{"formula": "Fe2Co3Ni3", "sg": "No. 26", "case": "under +5.4% shear between [001] and [010]", "xc": "MACE-MPA-0 (machine-learned potential)", "elastic strain energy [meV per atom]": 5.188, "shearing stress [GPa]": 2.811}
{"formula": "InGaSSe", "case": "sheet, -1.5% biaxial strain in its plane", "xc": "DFT-PBEsol", "frequency of the lowest Γ-point optical mode (negative values denote imaginary frequencies) [1/cm]": 51.34}
{"formula": "thorium titanate", "sg": "No. 15", "case": "-0.5% [010] uniaxial strain", "xc": "DFT-PBEsol", "average electron effective mass [m_0]": 2.68}
{"formula": "InLiO", "sg": "No. 123", "case": "+3% biaxial strain parallel to (110)", "xc": "DFT-PBEsol", "remark": "doubtful", "elastic strain energy [meV per atom]": 9.727}
{"formula": "PbCdS2", "sg": "P4/mmm", "xc": "DFT-r2SCAN", "formation energy per atom [eV per atom]": -0.6}
{"formula": "Ru5Ir3Ag2", "sg": "No. 65", "xc": "DFT-PBE", "average volume per atom [A^3/atom]": 15}
{"formula": "zinc sulphide", "sg": "No. 194", "xc": "WC", "remark": "doubtful: it includes the strain energy of another functional's geometry", "formation energy per atom [eV per atom]": -0.5, "measured": "ZnS (F-43m): formation enthalpy -1.068 eV/atom"}
{"formula": "KLaMoO4", "sg": "P4/nmm", "xc": "DFT-HSE06", "magnetic moment [Bohr magnetons per atom]": 0.2}
{"formula": "Ta2ZrTiO8", "sg": "Pmm2", "xc": "RPBE+U", "maximum local spin moment [Bohr magnetons]": 0.923}
{"formula": "Be3NF3", "sg": "Pm-3m", "xc": "DFT-PBEsol", "average volume per atom [A^3/atom]": 7}
{"formula": "W2F5", "sg": "No. 15", "case": "at the lattice parameters of Cr2F5", "xc": "DFT-HSE06", "remark": "doubtful: a missing or small moment may come from starting with too little spin, or none", "calculated band gap E_g [eV]": 0.0}
{"formula": "SnPbSeTe", "sg": "No. 11", "case": "+2.4% biaxial strain parallel to (100)", "xc": "DFT-PBEsol", "remark": "doubtful", "elastic strain energy [meV per atom]": 8.777}